MoPtNi₂ (I-4m2) | r2SCAN | resistivity at 300 K 23.2 μΩ cm
Na₂O (sodium oxide) (Fm-3m) | PBEsol+D3(BJ) | computed band gap 2.14 eV
open-framework Si (Si24) (Cmcm), -1.6% uniaxial strain along [010] | BEEF-vdW | volume 21.7 Å³ per atom [expt.: unstrained Si (Fd-3m): volume = 20.02 Å³/atom (298 K, diffraction)]
VZn (P2₁/m) | PET-MAD-S 1.6 (machine-learned potential) | shear modulus (Hill average) 75.36 GPa | Young's modulus (Hill average) 193.6 GPa | Poisson's ratio (Hill average) 0.284 | longitudinal speed of sound in a polycrystal 5.883 km/s | transverse speed of sound in a polycrystal 3.229 km/s | elastic Debye temperature 451.6 K
AuCd-type MoIr, uniaxial strain ε = -2% along [001] | MVS | computed band gap 0.00 eV [expt.: unstrained MoIr (Pmma): band gap = 0 eV (a metal, no gap)]
HfZn₅ (Cmmm) | r2SCAN | density 9.108 g/cm³ | mean distance to the nearest neighbour 2.662 Å | lattice constant a 3.990 Å | lattice constant b 11.29 Å | lattice constant c 4.092 Å | mean distance from the Zn site to its 12 nearest neighbours 2.788 Å
Pt2Ag (P-3m1) | HSE06 | volume 15.7 Å³ per atom
Cs₂SiS₃ (C2/m), -2.25% [010] uniaxial strain, lateral dimensions fixed | PBEsol (remark: without LO-TO splitting) | highest zone-center phonon frequency 575 cm⁻¹
Hf2WN3 (Immm), on the lattice of Hf2CrN3 | r2SCAN | mean distance to the nearest neighbour 2.196 Å | mean distance from the W site to its 6 nearest neighbours 2.239 Å
Cu2ZnGeSeSTe2 (Cm) | MACE-MPA-0 (machine-learned potential) | volume 24.4 Å³ per atom
Sr₃GeO₅ (P-43m) | PBEsol | volume 16.3 Å³ per atom
Nb₃WS₈ (R3m) | HSE06+D3(BJ) | volume 17.6 Å³ per atom
Pt₅Li (C2/m) | PBEsol | bulk modulus 228 GPa
Mg₂NiGa₃ (Pmm2) | HSE12+SOC | computed band gap 0.00 eV
CdHg₂ZnTe₄ (Pm) | PET-OMAD-S+D3(BJ) (machine-learned potential) | volume 31.5 Å³ per atom
ZnInAlTe4 (I-4) | HISS+SOC | lowest optical phonon at the zone centre (negative if imaginary) 59.28 cm⁻¹
Rb₃BAs₂ (C2/c), sheared by +5.4% between the [001] and [010] axes | PBEsol | energy relative to the unstrained cell 2.203 meV/atom | shear stress 0.387 GPa
Sc₃Al₃N₂O₆ (C2/m) | r2SCAN | static dielectric constant 14.0
ScAuO2 (R-3m) | PET-OMat-S (machine-learned potential) | volume 14.2 Å³ per atom
TiSi₄C₅ (P3m1) | vdW-DF-cx | computed smallest direct gap 1.525 eV
WPd₂Ag (P4/mmm), (001) plane strained biaxially by +1.5% | PBEsol | volume 15.4 Å³ per atom
antiperovskite Mn₃HgN | r2SCAN (remark: not the ground state) | net magnetic moment 2.14 μB per atom
Mg4CdS5 (R3m) | PBEsol | static dielectric constant 7.2
EuAgSeF (P4/nmm), +1% uniaxial strain along [110] | r2SCAN | volume 19.8 Å³ per atom [expt.: unstrained EuAgSeF (P4/nmm): volume = 19.89 Å³/atom (293 K, diffraction)]